{"compound": "orthorhombic Cd3SSeTe", "space_group": "No. 44", "method": "Stillinger-Weber (force field)", "volume [Å³ per atom]": 28.6}
{"compound": "cubic TiNbMnRu", "space_group": "No. 216", "method": "PET-OMat-S (machine-learned potential)", "volume [Å³ per atom]": 14.7}
{"compound": "triclinic ordered LiGaSTe0.25Se0.75", "space_group": "No. 1", "method": "HSE06 hybrid DFT", "volume [Å³ per atom]": 22.4}
{"compound": "CoFePdNi", "space_group": "P2/m", "method": "EAM (force field)", "volume [Å³ per atom]": 12.3}
{"compound": "tetragonal SrIrCoSi2", "space_group": "No. 119", "method": "SevenNet-0 (machine-learned potential)", "volume [Å³ per atom]": 17.6}
{"compound": "orthorhombic ordered Ti2PdSi0.5Ge1.5", "space_group": "No. 38", "method": "DFT-LDA", "volume [Å³ per atom]": 14.9}
{"compound": "tetragonal Ta5VPt2", "space_group": "No. 115", "method": "MACE-MPA-0 (machine-learned potential)", "volume [Å³ per atom]": 16.8}
{"compound": "triclinic ordered FeSbSe0.25S0.75", "space_group": "No. 1", "method": "r2SCAN meta-GGA", "volume [Å³ per atom]": 16.8}
{"compound": "tetragonal CaCo2P2", "space_group": "No. 129", "method": "r2SCAN meta-GGA", "volume [Å³ per atom]": 13.7}
{"compound": "trigonal EuAl2Ge2", "space_group": "No. 164", "method": "DFT (PBEsol)", "volume [Å³ per atom]": 21.4, "experiment": "volume = 22.51 Å³/atom (293 K, diffraction)"}
{"compound": "ZrHf2Se6", "space_group": "P-31m", "method": "r2SCAN+D3(BJ)", "volume [Å³ per atom]": 25.2}
{"compound": "monoclinic Ru2O5", "space_group": "No. 12", "method": "r2SCAN+SOC", "volume [Å³ per atom]": 12.6}